{"compound": "moschelite (HgI)", "space_group": "I4/mmm", "system": "+1.5% uniaxial strain along [100]", "method": "rev-vdW-DF2", "volume per atom [Å³/atom]": 36.0, "experiment": "unstrained HgI (I4/mmm): volume 34.92 Å³/atom (150 K, diffraction)"}
{"compound": "BaCd2P2", "space_group": "P-3m1", "method": "GGA-PBE", "volume per atom [Å³/atom]": 26.2}